First-principles data

Task: estimate the r2SCAN meta-GGA result for Ca4LaB3O10 (Cm, monoclinic).
Answer: lattice constant a 8.147 Å, lattice constant b 16.05 Å, lattice constant c 3.628 Å, density 3.511 g/cm³, mean distance to the nearest neighbour 1.689 Å and β of the conventional cell 101.4 °
Experimentally, it has a = 8.166, b = 16.076, c = 3.631 Å (295 K, powder XRD, on the paper's own axes).

Task: estimate the r2SCAN meta-GGA result for Al6P3As2Sb (P3m1, trigonal).
Answer: formation energy -0.58 eV/atom

Q: What does r2SCAN meta-GGA give for Ag2AuAsSe4 (I-4)?
A: The density of states within about 0.2 eV of the Fermi level is 0.074 states/eV per atom.

Task: estimate the DFT (PBEsol) result for SnSi6C (P3m1, trigonal) (under 5 GPa pressure).
Answer: lowest optical phonon at the zone centre (negative if imaginary) 32.71 cm⁻¹

Q: What does r2SCAN meta-GGA give for ZrAuIn (P63mc, hexagonal)?
A: The density of states within about 0.2 eV of the Fermi level is 0.272 states/eV per atom.

Q: What does PET-OMat-S (machine-learned potential) give for ordered Mg0.5Hg0.5MoN2 (P-3m1, trigonal)?
A: The formation energy is -0.38 eV/atom.

Q: What does r2SCAN-L give for Al3As2Sb (P3m1, trigonal)?
A: The computed smallest direct gap is 1.067 eV.

Q: What does r2SCAN meta-GGA give for NbAuLi (Cmme) (at 12 GPa)?
A: The lowest optical phonon at the zone centre (negative if imaginary) is 52.34 cm⁻¹.

Q: What does r2SCAN meta-GGA give for Al4As3Bi (Amm2, orthorhombic)?
A: The hole mass (harmonic mean over directions) is 0.189 m_e, the shear modulus (Hill average) is 38.71 GPa, the Young's modulus (Hill average) is 97.01 GPa, the Poisson's ratio (Hill average) is 0.253 and the longitudinal speed of sound in a polycrystal is 5.101 km/s.

Task: estimate the MACE-MPA-0 (machine-learned potential) result for Li5Zn4 (P-3m1, trigonal).
Answer: elastic constant C44 21.25 GPa, Poisson's ratio (Hill average) 0.233, longitudinal speed of sound in a polycrystal 4.364 km/s, transverse speed of sound in a polycrystal 2.574 km/s and elastic Debye temperature 344.5 K

Task: estimate the MACE-MPA-0 (machine-learned potential) result for YScGa (P4/nmm, tetragonal).
Answer: volume 24.3 Å³/atom

Task: estimate the r2SCAN+SOC result for In5GaP5As (P3m1) (+2% biaxial strain in the (11-20) plane, other dimensions held).
Answer: energy relative to the unstrained cell 9.917 meV/atom and mean in-plane stress, positive in tension 3.021 GPa